[DFT-r2SCAN] La2CP3 (Imm2), at the lattice parameters of La2B3C: density of states within about 0.2 eV of the Fermi level = 0.382 states/eV per atom
[PET-OMat-S (machine-learned potential)] Ti2InC (P63/mmc), +3.6% biaxial strain in the (10-10) plane, other dimensions held: energy relative to the unstrained cell = 32.94 meV/atom, mean in-plane stress, positive in tension = 8.857 GPa
[rSCAN] Ba2MgTeO6 (Fm-3m) (remark: doubtful): hole mass (harmonic mean over directions) = 1.267 m_e
[MS-PBEl] AlPS3Se (P1), +0.8% biaxial strain in the (001) plane: volume = 25 Å³/atom
[DFT-PBEsol] Heusler InAu2Lu: density of states within about 0.2 eV of the Fermi level = 0.403 states/eV per atom, mean Fermi velocity = 8.911 10⁵ m/s, Drude plasma energy (mean over directions) = 6.698 eV, resistivity times mean free path, ρλ (mean over directions) = 10.86 10⁻¹⁶ Ω m²
[HISS] SmLiS2 (R-3m), [0001]–[11-20] shear strain: +3.38%: net magnetic moment = 1.2 μB/atom
[DFT (LDA)] Hf2GeAs3 (P-4m2): volume = 18 Å³/atom
[DFT-HSE06] CoB2O4 (C2/c) (remark: not the ground state): lattice constant a = 9.366 Å, lattice constant b = 5.585 Å, lattice constant c = 4.431 Å, density = 4.340 g/cm³, mean distance to the nearest neighbour = 1.548 Å, β of the conventional cell = 107.4 °; vs experiment: a = 9.346, b = 5.62, c = 4.433 Å (on the paper's own axes)